* Rb3Bi [P63/mmc], (0001) surface, thickness t = 5.8 Å: DFT-LDA (remark: doubtful) WF 2.4 eV
* hR6-CaSi2, (11-20) surface, thickness t = 3.9 Å: RPBE WF 3.2 eV
* Nb [Im-3m], (110) surface, 14.0 Å film: GGA-PBEsol WF 4.6 eV; vs experiment: work function 4.63 eV ((110) face)
* Cu3Al [Pmmn], (100) surface, thickness t = 4.2 Å: DFT-LDA WF 4.9 eV
* FeNiB2 [Pmc21], (010) surface, thickness t = 11.7 Å: GGA-PBEsol (remark: doubtful) WF 5.2 eV
* L10 NiFe [P4/mmm], (101) surface, thickness t = 12.1 Å: GGA-PBEsol WF 5.0 eV
* HfN [P63/mmc], (10-10) surface, thickness t = 10.8 Å: r²SCAN WF 4.0 eV; vs experiment: HfN (Fm-3m): work function 3.7 eV
* Al, film with its surfaces parallel to the (10-10) planes, approx. thickness 7 Å, Ag instead of the outermost Al: GGA-PBE WF 4.3 eV